We ran PBEsol on filled skutterudite Fe$_4$CaSb$_{12}$ (opposite spins on successive (110) layers) and found that its density of states within about 0.4 eV of the Fermi level is 0.872 states/eV per atom, its largest spin moment on one atom is 0.448 μB and its energy relative to the ferromagnetic start is 18.73 meV per Fe atom. We ran HSE06 on SnMg$_6$SiNF (F$\bar{4}$3m) and found that its lowest optical phonon at the zone centre (negative if imaginary) is -62.99 cm⁻¹. When K2AuCuTe2 (C2/m) is calculated with PBEsol, the onset of strong absorption (10 per μm) is 1.545 eV, the reflectance at 589 nm is 19.34 %, the refractive index at 589 nm is 2.243, the extinction coefficient at 589 nm is 0.778, the refractive index at 193 nm is 1.203 and the extinction coefficient at 193 nm is 1.351. When Pt$_3$Co (C2/m) (↑↓↑↓ spin order) is calculated with PBEsol, the density of states within about 0.4 eV of the Fermi level is 1.498 states/eV per atom, the largest spin moment on one atom is 1.733 μB and the energy relative to the parallel start is 223.3 meV per Co atom. When Pt3Co (L1_2 ordered, Pm-3m) is measured, the ordered moment is 1.64 μB (for Co, bulk, chemically ordered, polarized neutron scattering). We ran HSE06+D3 on C$_3$H$_{12}$AlN (R3m) (at a pressure of 3 GPa) and found that its change in volume is -16.54 %. We ran r²SCAN on TaK$_3$Se$_3$Te (Cmc2$_1$) and found that its hole mass (harmonic mean over directions) is 1.020 m_e. We ran PET-OMat-S (machine-learned potential) on Sn$_2$BiNi$_4$Sb (I4/mmm) and found that its energy of formation is 0.1 eV/atom. When Ti$_2$InYO$_7$ (Imma) is calculated with PET-OMat-S (machine-learned potential), the bulk modulus is 180 GPa. When NiAl7 (I4/mmm) is calculated with optB86b-vdW, the volume is 15 Å³/atom. When Ge7S5SeTe (R3m) is calculated with PBEsol (remark: doubtful: it relaxed to a cell whose proportions differ from the given one's by over 8%), the calculated band gap is 0.2 eV. We ran HSE06 on UGeO4 (I41/amd) and found that its net moment is 0.3 μB/atom. When double perovskite WCuSr$_2$O$_6$ (+0.75% equibiaxial strain in (100)) is calculated with optB88-vdW, the density of states within about 0.2 eV of the Fermi level is 0.298 states/eV per atom. When Zn$_2$PN$_3$ (Cmc2$_1$) (uniaxial strain ε = -2.4% along [100]) is calculated with PBEsol, the calculated band gap is 2.7 eV. As measured, unstrained Zn2PN3 (Cmc21) has a band gap of 3.7 eV (powder, diffuse reflectance). When ZnCaSr$_4$ (P4/mmm) is calculated with PET-OMAD-S (machine-learned potential), the shear modulus (Hill average) is 10.51 GPa, the Young's modulus (Hill average) is 25.79 GPa, the elastic constant C11 is 35.65 GPa, the elastic constant C12 is 3.08 GPa, the elastic constant C13 is 10.14 GPa and the elastic constant C33 is 23.88 GPa. We ran DD-PBE0 on alpha-cristobalite GeO$_2$ and found that its calculated smallest direct gap is 7.503 eV. Experiment gives GeO2 (rutile, P42/mnm) an optical gap of 5.35 eV (direct-allowed transition). We ran EAM (force field) on Pt$_9$CoW$_2$ (P4/mmm) and found that its shear modulus (Hill average) is 48.06 GPa, its Young's modulus (Hill average) is 134.9 GPa, its elastic constant C11 is 284.0 GPa, its elastic constant C12 is 220.4 GPa, its elastic constant C13 is 209.1 GPa and its elastic constant C33 is 252.9 GPa. When Cu$_4$Pt$_5$Mo (P4/mmm) (-1% equibiaxial strain in (001)) is calculated with PBEsol, the density of states within about 0.2 eV of the Fermi level is 0.770 states/eV per atom, the energy relative to the unstrained cell is 2.305 meV/atom and the mean in-plane stress, positive in tension is -2.635 GPa. We ran r²SCAN on Fe$_6$NiCo (Cmmm) and found that its energy of formation is -0.1 eV/atom. We ran TPSSh on HgCdBe$_6$Te$_8$ (F$\bar{4}$3m) and found that its calculated band gap is 1.8 eV. When C$_5$H$_4$N$_2$O$_3$Se$_2$ (P$\bar{1}$) is calculated with revPBE0, the calculated band gap is 3.9 eV. When AuLuOS (Cmme) is calculated with SevenNet-0 (machine-learned potential), the lowest optical phonon at the zone centre (negative if imaginary) is 12.11 cm⁻¹. We ran mTASK on Mg2GeO4 (C2/m) and found that its mean electron mass is 0.40 m_e. When In2Al4As3P3 (P3m1) (-0.75% biaxial strain in the (0001) plane) is calculated with HSE06, the calculated smallest direct gap is 1.870 eV, the hole mass (harmonic mean over directions) is 0.296 m_e, the energy relative to the unstrained cell is 1.428 meV/atom and the mean in-plane stress, positive in tension is -1.245 GPa. We ran PBEsol on In2ZrTiF10 (C2/m) (remark: doubtful) and found that its hole mass (harmonic mean over directions) is 0.966 m_e. When NbScP$_2$ (P4/mmm) is calculated with HSE06, the density of states within about 0.2 eV of the Fermi level is 0.399 states/eV per atom and the mean Fermi velocity is 8.324 10⁵ m/s. We ran HSE06 on InCaNaF$_6$ (P3) and found that its volume is 12 Å³/atom. When scrutinyite (PbO$_2$) (at a pressure of 4 GPa) is calculated with PET-OMat-S (machine-learned potential), the volume is 14 Å³/atom. Experiment gives PbO2 (Pbcn) at ambient pressure a volume of 13.49 Å³/atom (diffraction). We ran HSE06+D3(BJ) on C₁₂H₁₆Cl₂AuN₄O₂ (P-1, triclinic) (under biaxial strain of -1.6% in the (001) plane) and found that its volume is 10 Å³/atom. When Sn$_8$La$_2$SrBa$_5$ (I4/mmm) is calculated with r2SCAN+SOC (remark: doubtful: it includes the strain energy of another functional's geometry), the energy of formation is -0.7 eV/atom. We ran PBEsol on SnIn$_2$CaO$_6$ (R$\bar{3}$) and found that its volume is 14 Å³/atom. We ran PBEsol on MoNaF$_6$ (Fm$\bar{3}$m) and found that its net moment is 0.1 μB/atom. When NbMoRu2Co2 (Cm) (-0.5% biaxial strain in the (001) plane) is calculated with r²SCAN, the longest distance from Nb to its first shell of neighbours is 2.971 Å.